Computed values

formula & symmetry & system & measured & method & remark & result \\
\hline
tetragonal Mn$_2$Nb$_5$O$_4$ & #139 & double counting: following, bands: pbesol, kelvin: 600 & - & PBEsol+DMFT at 600 K & - & magnetic-ion share of the DMFT DOS at the gap edge where that share is smaller (0 if gapless or if a wide band sets the gap) 0.00 % \\
Ca5MgFe4(CO3)12 & P-1 & - & - & r²SCAN & - & net magnetization 0.0 μB per atom \\
hexagonal Er$_2$Fe$_6$Co$_6$P$_7$ & #174 & (20-21) facet & - & r²SCAN & - & surface energy σ 2.0 J m⁻² \\
tetragonal MgHf$_2$Ta$_2$C$_2$ & #139 & - & - & r²SCAN & - & D$_{calc}$ 11.66 g/cm3; E$_{hull}$ (compound itself excluded from the hull) 43 meV/atom; Fermi-level density of states 0.49 per eV per atom \\
rhombohedral ScAl$_3$Mo$_4$O$_{12}$ & #148 & - & - & r²SCAN+U & - & net magnetization 0.0 μB per atom \\
Tb3Cr3Te4 & Pm & - & - & r²SCAN & - & atomic volume 29 Å³/atom \\
CoSi & P21/c & - & CoSi (P213): bulk modulus = 207 GPa & r²SCAN & - & K$_0$ 237 GPa \\
orthorhombic CuNiO$_3$ & #65 & - & - & r²SCAN & - & net magnetization 0.0 μB per atom \\
CoSbF6 & P-1 & - & - & r²SCAN+U+rVV10 & - & maximum atomic magnetic moment μ$_{max}$ 2.61 μB; J$_s$ 0.00 T; E(lowest non-FM order) − E(FM) -4 meV per magnetic atom \\
Hf3In2Ga & I4mm & - & - & r²SCAN & - & enthalpy of formation -0.3 eV/atom \\
Nb3Mn3ZnSi2 & P-6 & - & - & r²SCAN & - & atomic volume 15 Å³/atom \\
tetragonal ZnFeAuSe$_3$ & #129 & - & - & r²SCAN+rVV10 & - & D$_{calc}$ 6.74 g/cm3; E$_{hull}$ (compound itself excluded from the hull) 266 meV/atom; cohesive energy E$_c$ 3.27 eV/atom; Fermi-level density of states 0.29 per eV per atom \\
trigonal Sc$_3$AsO$_6$ & #143 & - & - & r²SCAN+rVV10 & - & D$_{calc}$ 3.90 g/cm3; E$_{hull}$ (compound itself excluded from the hull) 53 meV/atom; cohesive energy E$_c$ 6.49 eV/atom \\
CaBe5P4 & P21/c & (201) surface & - & r²SCAN & - & surface energy σ 0.5 J m⁻² \\
Sc3In3N2O2F20 & P-1 & - & - & r²SCAN & - & D$_{calc}$ 3.73 g/cm3; E$_{hull}$ (compound itself excluded from the hull) -3 meV/atom; cohesive energy E$_c$ 4.66 eV/atom \\
triclinic CsCe(BO$_3$)(CN$_2$) & #2 & - & - & r²SCAN+rVV10 & - & net magnetization 0.0 μB per atom \\
triclinic MoSbS$_4$ & #2 & - & - & r²SCAN+rVV10 & - & D$_{calc}$ 4.46 g/cm3; E$_{hull}$ (compound itself excluded from the hull) 145 meV/atom; cohesive energy E$_c$ 4.00 eV/atom \\
B14Se5 & Cmcm & - & - & r²SCAN+rVV10 & - & net magnetization 0.0 μB per atom \\
orthorhombic Sr$_9$LaNi$_5$O$_{20}$ & #65 & - & - & r²SCAN & - & oxygen p-band centre (occupied states only) -2.02 eV \\
rhombohedral Mn$_2$TaMoO$_6$ & #146 & start: HSE06 & - & DFT (HSE06) & - & HSE06 starting-point band gap for G0W0 3.05 eV \\
tetragonal MnFe$_4$B$_2$P & #140 & - & - & r²SCAN & - & enthalpy of formation -0.3 eV/atom \\
orthorhombic ruthenium trioxide & #18 & - & - & r²SCAN+rVV10 & - & calculated VBM–CBM gap 0.0 eV \\
NiCoTe3 & P-31m & - & - & r²SCAN+rVV10 & the magnetic order is undecided & maximum atomic magnetic moment μ$_{max}$ 0.49 μB; J$_s$ 0.00 T; magnitude of the spin polarisation P at the Fermi energy 0.00 %; E(lowest non-FM order) − E(FM) -1.1 meV per magnetic atom \\
Li4Ga3AlGe4 & I-42m & - & - & r²SCAN & - & K$_0$ 59 GPa \\
tetragonal Zn$_3$AlAs$_3$ & #137 & - & - & r²SCAN+rVV10 & - & net magnetization 0.0 μB per atom \\
hexagonal KCuTe & #194 & (11-20) facet & - & r²SCAN+rVV10 & - & surface energy σ 0.5 J m⁻² \\
rhombohedral K$_2$P & #166 & - & - & HSE06 & - & calculated minimum direct band gap 0.89 eV \\
triclinic SrScCoRuAg & #2 & - & - & r²SCAN & - & enthalpy of formation -0.3 eV/atom \\
Sc3PtZn2 & P-3m1 & (10-10) surface & - & r²SCAN & - & WF 3.7 eV \\
hexagonal TaNb$_2$Se$_5$ & #194 & - & - & r²SCAN+rVV10 & - & enthalpy of formation -0.9 eV/atom \\
tetragonal MnTlAs & #129 & - & - & r²SCAN & - & atomic volume 25 Å³/atom \\
hexagonal Mg$_3$NiMo$_4$N$_8$ & #194 & - & - & r²SCAN & - & atomic volume 10 Å³/atom \\